First-principles data

We ran PET-MAD-S 1.6 (machine-learned potential) on RbHgF in P4/nmm, #129 and found that its softest optical mode frequency at q = 0 (negative if unstable) is 20.30 1/cm.
When W3MoSi2C6 in P3m1, #156 is calculated with DFT-r2SCAN, the lattice constant a is 3.112 Å, the cell length c is 17.07 Å, the ρ is 8.999 g cm⁻³ and the average nearest-neighbour interatomic distance is 1.956 Å.
When Ta2Ru3Al in Cmmm is calculated with DFT-r2SCAN, the atomic volume is 14.9 Å3/atom.
When strontium scandate in Ama2, #40 is calculated with DFT-r2SCAN (remark: without LO-TO splitting), the highest-frequency Γ mode without LO–TO splitting is 736 1/cm.
When Ti3Mo3Ge2Si in P-62m, #189 (+2% axial strain along [0001] at fixed cross-section) is calculated with DFT (LDA), the density of states within about 0.2 eV of the Fermi energy is 0.916 states/eV per atom.
We ran DFT-r2SCAN on wurtzite ZnTe in P63mc (-0.75% uniaxial strain along [11-20]) and found that its atomic volume is 28.5 Å3/atom. As measured, unstrained ZnTe (P63mc) has a volume of 27.59 Å³/atom (diffraction).
We ran vdW-DF2 on Li3LuAs2 in P-3m1, #164 and found that its computed smallest direct gap is 1.430 eV.
When Ta2NbWSe6 in R3, #146 is calculated with DFT-HSE06, the computed Eg is 0.00 eV.
When potassium azide in P4/mmm, #123 is calculated with TPSS, the computed smallest direct gap is 3.905 eV.
When gamma′-tetranickel nitride ((001)-plane biaxial strain: -0.8%) is calculated with PET-OMat-S (machine-learned potential), the softest optical mode frequency at q = 0 (negative if unstable) is 115.8 1/cm.
We ran SevenNet-0 (machine-learned potential) on TiNiGe in P-6m2, #187 and found that its bulk modulus is 185 GPa.
When InAl3N4 in Amm2, #38 is calculated with DFT-r2SCAN, the atomic volume is 11.6 Å3/atom.